First-principles data

Sr2STe (space group R-3m) was studied in r²SCAN (remark: without LO-TO splitting), where its highest optical phonon frequency at Γ equals 191 cm⁻¹.
CaLaPd6Au4 (space group Immm) was studied in MACE-MPA-0 (machine-learned potential) (remark: without LO-TO splitting), where its highest optical phonon frequency at Γ equals 216 cm⁻¹.
Within HSE06, La3YBi4 intermetallic (space group Cmmm, No. 65) (remark: without LO-TO splitting) is found to have a highest optical phonon frequency at Γ of 149 cm⁻¹.
zinc-blende HgSe (space group F-43m) was studied in PBEsol (remark: without LO-TO splitting), where its highest optical phonon frequency at Γ equals 123 cm⁻¹. Experiment gives it a highest zone-centre phonon of 132 cm⁻¹ (far-infrared reflectivity).
Within r²SCAN, Cu3F2Se (space group Immm, No. 71) (remark: without LO-TO splitting) is found to have a highest optical phonon frequency at Γ of 307 cm⁻¹.
Within HSE06, MgPd2Cu intermetallic (space group Fm-3m, No. 225) (remark: without LO-TO splitting) is found to have a highest optical phonon frequency at Γ of 277 cm⁻¹.
ordered Si0.125Ge0.875 (space group P-4m2, No. 115) (pressurized to 2 GPa) was studied in HSE06 (remark: without LO-TO splitting), where its highest optical phonon frequency at Γ equals 414 cm⁻¹.
Within r2SCAN+D3(BJ), the hafnium tin sulfide HfSn2S6 (space group R-3, No. 148) (remark: without LO-TO splitting) is found to have a highest optical phonon frequency at Γ of 331 cm⁻¹.